| formula | symmetry | case | theory | remark | result | expt. |
|---|---|---|---|---|---|---|
| Ra2ScInO5 | Ima2 | - | r2SCAN meta-GGA | - | net magnetic moment 0.0 μB per atom | - |
| strontium trisulfide | P-42_1m, No. 113 | - | r2SCAN meta-GGA | - | density 3.38 g/cm³; cohesive energy 3.86 eV/atom | - |
| Cu–0.072% Au with a grain size of 120 nm and Σ5(100) twist grain boundaries | - | - | VASP (PBEsol) with Borisov's relation | - | activation energy of the metal in the covered boundary 1.04 eV; solute left in the grains 0.035 at%; segregation energy -0.489 eV; log10 of the lifetime in hours 3.17 | - |
| barium disulfide(1 1 1) slab | C2/c, No. 15 | - | r2SCAN+rVV10 | - | surface energy 0.5 J/m² | - |
| SiO2: α-quartz with 1 B added, and 1 O and 1 Si removed, in charge state −1, structure 0ea300 | - | - | Our DFT code (PBEsol) | - | energy from the start -0.95 eV | - |
| hcp hafnium metal | - | - | r2SCAN meta-GGA | - | volume 22 Å³ per atom | volume = 22.35 Å³/atom (diffraction) |
| ReMn3Sb2 | P-4m2, No. 115 | - | r2SCAN meta-GGA | - | density 9.14 g/cm³; energy above competing phases 115 meV/atom; cohesive energy 3.77 eV/atom; states at Fermi level 0.50 per eV per atom | - |
| Hg–O center in Ga28In8N36 (layer thickness 4 nm) | - | - | VASP (HSE06 on PBE+U geometries) | - | log10 of the internal quantum efficiency at 10 A/cm² 1.90 % | - |
| CsPH2 | Imm2, No. 44 | - | r2SCAN meta-GGA | - | net magnetic moment 0.0 μB per atom | - |
| PbZrMo2S6 | P6_3/mcm, No. 193 | - | r2SCAN meta-GGA | - | formation energy -1.1 eV per atom | - |
| Tb2Cu2In | P4/mbm, No. 127 | - | r2SCAN meta-GGA | - | formation energy -0.4 eV per atom | - |
| CuGaSe2 doped to 10^17.2 cm⁻³ with lithium and prepared at a growth temperature of 600 °C, a copper share of 1 and an anion share of 1 | - | - | VASP (PBEsol with hybrid band edges) | - | log10 of the holes per cm³ 17.69; log10 of the compensating charge per cm³ 19.79; supersaturation -0.794 eV | - |
| ordered In0.5Al0.5F3 | R-3, No. 148 | - | r2SCAN+rVV10 | - | density-of-states mass of the electrons 0.60 mₑ; electron mass in the lightest direction 0.57 mₑ; electron mass in the heaviest direction 0.62 mₑ; electrons' distance to the next band at their edge 5.00 eV; density-of-states mass of the holes 13.07 mₑ; hole mass in the lightest direction 6.20 mₑ | - |
| Si: silicon with 1 As, 1 F and 2 H added, and 2 Si removed, structure 05b5b6 | - | - | Our DFT code (PBEsol) | - | energy from the start -1.75 eV | - |
| ordered Hg0.5Cd0.5O | P6_3/mmc, No. 194 | - | r2SCAN+rVV10 | - | density 8.88 g/cm³; energy above competing phases 9 meV/atom; cohesive energy 2.83 eV/atom | - |
| TaB | Cmcm | (130) surface | DFT (PBE) | - | work function 4.6 eV | TaB (Cmcm): work function = 2.9 eV |
| RaRh2(1 1 0) slab | P4_332, No. 212 | alt. termination | r2SCAN meta-GGA | - | surface energy 1.0 J/m² | - |
| BaThO3 | Pnma | (110) surface | r2SCAN+rVV10 | - | surface energy 1.0 J/m² | - |
| KLiBeS2 | I-4m2, No. 119 | sulfur vacancy (V_S) | the study of a defect in DD-RSH-CAM (on r2SCAN's structures) | - | defect's acceptor level by DD-RSH-CAM, above the valence-band top 4.74 eV; defect's deepest level by DD-RSH-CAM, from the nearer band edge 2.60 eV; anion vacancy's donor level below the conduction-band bottom, by DD-RSH-CAM 1.80 eV | - |
| TlHF2 | I4/mcm | - | HSE06 hybrid DFT | - | computed band gap 4.5 eV | - |
| CaRu6SiP3 | P-6m2, No. 187 | - | r2SCAN meta-GGA | - | density 8.25 g/cm³; energy above competing phases 39 meV/atom; cohesive energy 5.66 eV/atom; states at Fermi level 0.52 per eV per atom | - |
| NaAlH4 | I41/a | - | r2SCAN meta-GGA | - | density 1.32 g/cm³; energy above competing phases -14 meV/atom; cohesive energy 2.54 eV/atom | density = 1.251 g/cm³ |
| TbNiAl | P-62m, No. 189 | - | r2SCAN meta-GGA | - | density 7.51 g/cm³; energy above competing phases 6 meV/atom; states at Fermi level 0.75 per eV per atom | - |
| rutile germanium(IV) oxide | - | - | r2SCAN+rVV10 | - | net magnetic moment 0.0 μB per atom | - |
| ZnTe, doped with 10^18.2 cm⁻³ As, grown at 500 °C with anion share 0.51 and 10^−1 bar of hydrogen, annealed at 250 °C | - | - | HSE (33% exact exchange) defect and phase energies in mass action | - | supersaturation 0.0892 eV | - |
| CsAgSc2S4 | R3m, No. 160 | - | r2SCAN meta-GGA | - | density 4.08 g/cm³; cohesive energy 4.61 eV/atom | - |
| GaP with 4×10¹³ cm⁻³ C at +0.5% strain | - | - | effective-mass theory with HSE06 parameters and dopant level, in ionisation statistics | - | freeze-out temperature 59.2 K | - |
| AcNiSi2(1 1 0) slab | Cmcm, No. 63 | - | RPBE | - | adsorption energy of C by RPBE 2.23 eV | - |
| LaBe2Si2(1 0 3) slab | I4/mmm, No. 139 | - | RPBE | - | barrier to splitting gaseous NH3 in RPBE 0.41 eV; barrier to splitting adsorbed NH3 in RPBE 1.16 eV; transition-state energy for splitting NH3 in RPBE 0.41 eV; adsorption energy of whole NH3 in RPBE -0.75 eV; energy of NH3's fragments side by side in RPBE -0.79 eV | - |
| 3-fold VO beside both dopants in (La, Sr) co-doped polar HfO2 with Δμ(O) = −2 eV | - | - | Our DFT code (r2SCAN, Freysoldt) | Fermi level 2 eV below the conduction edge | formation energy 2.04 eV | - |
| K5GdO4 | Pmmn, No. 59 | - | r2SCAN meta-GGA | - | formation energy -1.8 eV per atom | - |
| TaC electrode on a dielectric bilayer of 1.8 nm HfO2 and 0.5 nm SiO2 with 1 scandium, 3 nitrogen and 4 hafnium atoms in the capping, oxygen and contact planes respectively | - | - | Our DFT code (PBE) | - | threshold voltage 0.112 V; log10 of the gate leakage -1.89 A/cm²; channel charge 11.1 10¹²/cm²; effective work function 4.31 eV; work of separation 7.64 J/m² | - |